First-principles data

| Formula | Space group | System | Method | Remark | Result | experiment |
|---|---|---|---|---|---|---|
| tetragonal LiYF₄ | - | (101) face, 9.3 Å thick film | r2SCAN+rVV10 | doubtful: the cell's symmetry or starting geometry may have kept it from a lower structure | computed smallest direct gap 7.490 eV | bulk LiYF4 (scheelite, I41/a): band gap = 10.0 eV |
| monoclinic Zr₃SiGe₂ | C2/c, monoclinic | - | PET-OMAD-S (machine-learned potential) | - | shear modulus (Hill average) 75.95 GPa; Young's modulus (Hill average) 190.3 GPa; highest zone-centre vibration of the computed cell 346.2 cm⁻¹; energy of mixing from ZrSi and ZrGe in the Cmcm structure 6.707 meV/atom; Poisson's ratio (Hill average) 0.253; longitudinal speed of sound in a polycrystal 5.776 km/s | - |
| BaSrSi | F-43m | neutral Sr vacancy, 24-atom cell, from the pure elements | r²SCAN | - | defect formation energy 2.10 eV | - |
| Ge3Si11C2 | P1 | B substituting for C (next to 4 Si), 1 in 4 | PET-OMAD-S (machine-learned potential) | - | substitution energy -0.80 eV | - |
| AsSeCl | P3m1 | sheet, 2 layers | rSCAN | doubtful | electron affinity 4.08 eV | - |
| orthorhombic NaCuZrTe₃ | Pnma, orthorhombic | (001) face, 16.3 Å thick film | HISS | - | computed band gap 1.09 eV | - |
| rhombohedral Li₂MgCoF₆ | R3, rhombohedral | - | MACE-MPA-0 (machine-learned potential) | - | volume 10.8 Å³/atom | - |
| tetragonal Ti₃MoCo₂ | P4/mmm, tetragonal | - | MACE-MPA-0 (machine-learned potential) | - | shear modulus (Hill average) 47.50 GPa; Young's modulus (Hill average) 130.0 GPa; elastic constant C11 246.0 GPa; elastic constant C12 139.6 GPa; elastic constant C13 117.7 GPa; elastic constant C33 242.6 GPa | - |
| tetragonal Ca₄ZnO₅ | I4, tetragonal | (100) face, 11.0 Å thick film | HISS | - | computed band gap 4.39 eV | - |
| CuSiAsS | R3m | (11-20) surface, 9.4 Å film | LDA | - | ionization energy 5.33 eV | - |
| tetragonal Mn₃FeNi₂ | P4/mmm, tetragonal | - | GGA-PBEsol | - | density of states within about 0.2 eV of the Fermi level 0.955 states/eV per atom; spin polarisation near the Fermi level 7.55 %; shear modulus (Hill average) 68.40 GPa; Young's modulus (Hill average) 182.5 GPa; elastic constant C11 219.6 GPa; elastic constant C12 185.1 GPa | - |
| cubic DyPd₂Pb | Fm3̄m, cubic | - | HSE | - | computed band gap 0.00 eV | - |
| L12 Ni₃Fe | - | (311) face, 5.3 Å thick film | LDA | - | work function 4.52 eV | - |
| monoclinic Ta₂Mo₂S₇Se | Cm, monoclinic | - | OFR2 | - | density of states within about 0.4 eV of the Fermi level 0.467 states/eV per atom | - |
| SrPt2InSb | P21/m | - | LDA | - | density of states within about 0.2 eV of the Fermi level 0.532 states/eV per atom | - |
| monoclinic CsAsF₄ | C2, monoclinic | (100) face, 15.2 Å thick film | GGA-PBEsol | - | surface energy 0.08 J/m2 | - |
| rhombohedral PtCu₆ | R3̄, rhombohedral | (101̄1) face, 12.9 Å thick film | MEAM (force field) | - | surface energy 1.41 J/m2 | - |
| cubic CuMnFe₄O₈ | F4̄3m, cubic | neutral Cu(Fe) center, cell size N_atoms = 28 | N12 | - | density of states within about 0.4 eV of the Fermi level 0.878 states/eV per atom; spin polarisation near the Fermi level -51.83 %; net spin moment of the cell 17.39 μB; largest spin moment on one atom 3.933 μB | - |
| orthorhombic KZrF₅ | Immm, orthorhombic | - | LDA | - | computed band gap 5.98 eV | - |
| triclinic Ag₃Cu₃P₂S₈ | P1, triclinic | Pb(Ag) center (site 3 of 3), sublattice concentration 1/6 | HSE | - | computed widest gap near the Fermi level 0.829 eV; computed gap between filled and empty levels 0.812 eV; net spin moment of the cell 1 μB; largest spin moment on one atom 0.219 μB | undoped Ag1.5Cu1.5PS4 (alloy, Pmn21): band gap = 2.37 eV (diffuse reflectance) |
| monoclinic Mg₅Ag₆Al | C2/m, monoclinic | neutral Mg(Ag) center (next to 6 Ag, 2 Al and 6 Mg), cell size N_atoms = 24 | WC | - | density of states within about 0.4 eV of the Fermi level 0.278 states/eV per atom | - |
| monoclinic LaSc₃As₄Te₄ | Pm, monoclinic | - | HSE | - | energy of formation -1.21 eV/atom | - |
| trigonal Rb₂MgFeH₆ | P3̄m1, trigonal | - | SG4 | - | bulk modulus 21 GPa | - |
| monoclinic CaAl₄O₇ | C2/c, monoclinic | C(O) center (site 1 of 4), sublattice concentration 1/28 | GGA-PBEsol | - | computed gap between filled and empty levels 0.992 eV | - |
| monoclinic Ti₅FeN₆ | C2/m, monoclinic | (010) face, 13.4 Å thick film | GGA-PBEsol | not the ground state | work function 3.50 eV | - |
| orthorhombic IrCuB | Fdd2, orthorhombic | neutral v(Cu) center, cell size N_atoms = 24 | r²SCAN | - | density of states within about 0.4 eV of the Fermi level 0.227 states/eV per atom | - |
| monoclinic PdPtOCl₂ | C2/c, monoclinic | - | DD-RSH-CAM | - | computed band gap 2.92 eV | - |
| Co7Ga3 | C2/m | - | r²SCAN | doubtful; without LO-TO splitting | top optical phonon 274 cm-1 | - |
| double perovskite MgLa₂GeO₆ | - | K(La) center, sublattice concentration 1/6 | MACE-MPA-0 (machine-learned potential) | - | substitution energy 6.95 eV | - |
| Sn5S8Se2 | C2/m | - | rVV10 | - | energy of formation -0.45 eV/atom | - |
| tetragonal V₄WRu | P4/mmm, tetragonal | (101) face, 11.3 Å thick film | r²SCAN | - | density of states within about 0.2 eV of the Fermi level 0.797 states/eV per atom | - |
| hexagonal UHg₂ | P6/mmm, hexagonal | (101̄0) face, 8.8 Å thick film | GGA-PBEsol | - | surface energy 1.16 J/m2 | - |